- NiAuSn6 (space group R-3): r2SCAN meta-GGA heat of formation 0.02 eV/atom
- Cs2LiAgBr2Cl2 (space group Pmm2): DFT (PBEsol) heat of formation -1.53 eV/atom
- La5Ag4Si (space group P4/mmm): OFR2 (remark: doubtful: it includes the strain energy of another functional's geometry) heat of formation -0.32 eV/atom
- Pd4AgAu2 (space group C2/c): PET-OMat-S (machine-learned potential) heat of formation -0.08 eV/atom
- AlB2-type ScB2: r2SCAN meta-GGA heat of formation -0.90 eV/atom; vs observed: formation enthalpy = -307 kJ/mol (298 K, solute-solvent drop calorimetry)
- Sr3BiO6 (space group R-3): SevenNet-l3i5 (machine-learned potential) heat of formation -2.01 eV/atom
- K2TaBr6 (space group Fm-3m): WC heat of formation -1.54 eV/atom
- ordered CuCdS0.5Se1.5 (space group Cmmm): HSE06 hybrid DFT (remark: doubtful: it includes the strain energy of another functional's geometry) heat of formation -0.18 eV/atom
- CsGaCl3 (space group Fm-3m): DFT-LDA heat of formation -1.62 eV/atom
- SrAg2Al3 (space group P6/mmm): MS0 heat of formation -0.36 eV/atom
- SrLa4Mg (space group P4/mmm): DFT (PBEsol) heat of formation 0.02 eV/atom
- Co12PdRu3 (space group P-6m2): r2SCAN meta-GGA (remark: doubtful: it includes the strain energy of another functional's geometry) heat of formation 0.15 eV/atom
- Ge3Sn6C (space group R3m): DFT (PBEsol) heat of formation 0.35 eV/atom
- Mn14FeSn (space group Amm2): r2SCAN meta-GGA (remark: doubtful) heat of formation 0.14 eV/atom
- InGaSTe (space group Ima2): r2SCAN meta-GGA heat of formation -0.34 eV/atom
- ordered GaSe0.5S0.5 (space group P21/m): r2SCAN meta-GGA (remark: doubtful: it includes the strain energy of another functional's geometry) heat of formation -0.73 eV/atom
- CaAu2GeS2Se2 (space group C2): vdW-DF-cx (remark: doubtful: it includes the strain energy of another functional's geometry) heat of formation -0.61 eV/atom
- Pd8SbP2 (space group C2/m): HSE06 hybrid DFT heat of formation -0.66 eV/atom
- TaCr5 (space group Cmmm): r2SCAN meta-GGA (remark: doubtful: it includes the strain energy of another functional's geometry) heat of formation 0.29 eV/atom
- C2H8ClNOGe (space group P-1): HSE06+D3(BJ) heat of formation -0.24 eV/atom
- Zr3SeTe5 (space group P3m1): r²SCAN+D3(BJ) heat of formation -1.14 eV/atom
- MoIrCo3Ni3 (space group P-4m2): MACE-MPA-0 (machine-learned potential) heat of formation 0.04 eV/atom
- AgFeClBr3 (space group P1): N12 (remark: doubtful: it includes the strain energy of another functional's geometry) heat of formation -0.42 eV/atom
- NaAc2OsSe6 (space group Fm-3m): r2SCAN meta-GGA heat of formation -1.09 eV/atom